r2SCAN run on Pt3ZnO7 [P63, No. 173] finished: shear elastic modulus = 35.9 GPa, tensile modulus = 94.1 GPa
r2SCAN run on RhOsSrP2 [I-4m2, No. 119] finished: theoretical density = 7.84 g/cc, formation energy with respect to competing phases = -30 meV atom⁻¹, atomisation energy per atom = 5.37 eV atom⁻¹, D(EF) = 0.29 per eV per atom
r2SCAN+rVV10 run on Cd6Ba11Sb12 [C2/m, No. 12] finished: shear elastic modulus = 23 GPa, tensile modulus = 56 GPa
HSE06 run on Sr2NaSbO [P4/mmm, No. 123], carriers: both finished: HSE06 electron effective mass along the lightest direction = 0.13 m₀, HSE06 conduction-band effective mass in the heavy-mass direction = 0.31 m₀, assured m*_DOS,e (HSE06) = 0.21 m₀, electron Fermi-surface complexity factor calculated with the HSE06 hybrid functional = 1, assured Fermi surface complexity factor for electrons from HSE06 = 1, HSE06 minimum direct CB1–CB2 splitting near the CBM = 1.41 eV
r2SCAN run on WK12O6 [P21/c, No. 14] finished: net magnetic moment μ = 0.00 Bohr magnetons per atom
SCAN run on PdAgO2 [Pmmm, No. 47] finished: atomic volume = 13.5 Å³ per atom
Ziman's formula (on r2SCAN's electron-phonon coupling, with PBEsol's spin-orbit correction) run on SnLa2O [P4/nmm, No. 129], spin-orbit: if heavy finished: (1/ρ)(dρ/dT) of the phonon-limited resistivity at 300 K in r2SCAN with any SOC correction = 0.367 % per K
r2SCAN run on NiCo [Pmma, No. 51] finished: maximum local moment m_max = 2.04 μB, saturation magnetization = 1.45 T, spin polarization ratio at the Fermi energy (absolute value) = 51 %, min(E_non-FM) − EFM = 102 meV per magnetic atom [measured: NiCo (alloy, Fm-3m): ordered moment 1.8 μB (for Co, neutron diffuse scattering); NiCo (Fm-3m): saturation moment per atom 1.2 μB (extrapolated to 0 K and infinite field, magnetic induction)]
r2SCAN run on Li5SbO5 [C2/m] finished: r2SCAN high-frequency relative permittivity = 3.04
r2SCAN+rVV10 run on In2SrAsP [P63mc, No. 186] finished: compression modulus = 56 GPa
r2SCAN+U run on Ni4ZnO5 [R-3m, No. 166] finished: formation enthalpy = -1.20 eV atom⁻¹
r2SCAN+rVV10 run on Be4CdTe5 [I-4m2, No. 119], temperature: 300 finished: c-axis lattice thermal conductivity at 300 K from the Boltzmann transport equation with r2SCAN = 5.24 W/mK
r2SCAN+rVV10 run on Al2GaInSb4 [P-42m, No. 111], (101) facet finished: E_surf = 0.68 J m⁻²
Boltzmann equation in r2SCAN+U run on MoCrO3 [R3c, No. 161], temperature: 300 (remark: without scattering by spins) finished: isotropically averaged lattice contribution to the thermal conductivity at 300 K (DFT+U, r2SCAN functional) = 32.7 W/mK, lattice thermal conductivity along the least conductive direction at 300 K (BTE, r2SCAN+U) = 31.32 W/mK, ratio of maximum to minimum directional lattice thermal conductivity at 300 K from the Boltzmann transport equation with r2SCAN+U = 1.13
r2SCAN+U run on K3CuO3 [P-1] finished: net magnetic moment μ = 0.00 Bohr magnetons per atom
HSE06 run on InAl3O6 [Pna21] finished: computed band-gap energy = 5.18 eV